Simulation summary

Compound	Symmetry	System	Method	Remark	Result	experimental value
rhombohedral ordered MgS0.5Se0.5	No. 166	neutral Vac_Mg, 28-atom cell	DFT-PBE	doubtful	total magnetic moment per cell 0.145 μ_B; max. atomic spin moment ms 0.018 μ_B	-
PbFCl-type PbFI	-	two-dimensional structure, 2 layers	DFT (LDA)	-	electron affinity (EA) 4.70 eV	-
orthorhombic AuIn2Sn2	No. 42	-	PET-OMAD-S (machine-learned potential)	doubtful	VRH shear modulus G 7.52 GPa; Young's modulus (Voigt–Reuss–Hill average) 21.57 GPa; Hill-averaged Poisson ratio 0.433; polycrystalline longitudinal sound velocity 2.624 km s⁻¹; aggregate shear-wave velocity VS 0.901 km s⁻¹; θD^el 106.0 K	-
hexagonal In7Bi	No. 187	Pb_In (site 3 of 3), 4.76% Pb	DFT (LDA)	doubtful: the k-mesh, or the interpolation on it, may be too coarse	DOS near EF (about ±0.4 eV) 0.487 states/eV per atom	-
trigonal Sn5SiC6	No. 157	N_C (site 3 of 3), 1 in 18	DFT (r2SCAN)	-	unit cell dimension a 6.032 Å; c 5.713 Å; average bond length at the dopant site (4 nearest neighbors) 2.171 Å; change in average atomic volume 0.330 %	-
monoclinic Al5GaSb6(010)	No. 8	13.2 Å film	DFT (r2SCAN)	doubtful: it includes the strain energy of another functional's geometry	surface energy 0.67 J m⁻²	-
N-phase sodium niobium oxide	-	-	DFT-PBE	-	density 4.413 g cm⁻³; mean nearest-neighbor separation 2.003 Å; unit cell dimension a 5.545 Å; c 13.90 Å; average bond length from Na to its 6 closest atoms 2.499 Å	a = 5.481, c = 13.685 Å (12 K, neutron powder diffraction); NaNbO3 (Pbcm): density 4.57 g/cm³ (theoretical (X-ray) density)
monoclinic HfO2	P21/c	(001) surface, 10.6 Å film	DFT-PBEsol	doubtful: it includes the strain energy of another functional's geometry	surface energy 1.66 J m⁻²	-
hexagonal Sc2CO(11-20)	No. 187	5.7 Å film	DFT-PBEsol	-	mean nearest-neighbor separation 2.093 Å; film thickness (nucleus to nucleus) 3.764 Å; minimum atomic pair distance r_min 2.052 Å	-
fluorite cadmium(II) fluoride(111)	No. 225	19.0 Å film	DFT-PBE	-	surface energy 0.32 J m⁻²	-
orthorhombic ordered Zr0.5Ti0.5Sn	No. 31	-	PET-MAD-S 1.6 (machine-learned potential)	-	VRH shear modulus G 48.55 GPa; Young's modulus (Voigt–Reuss–Hill average) 124.8 GPa; Hill-averaged Poisson ratio 0.285; polycrystalline longitudinal sound velocity 4.742 km s⁻¹; aggregate shear-wave velocity VS 2.601 km s⁻¹; θD^el 309.1 K	-
W3MoSe8	Pmm2	P substituting for Se (site 3 of 4), 1 in 16	DFT-PBE	doubtful: it includes the strain energy of another functional's geometry	energy of substitution 1.11 eV	-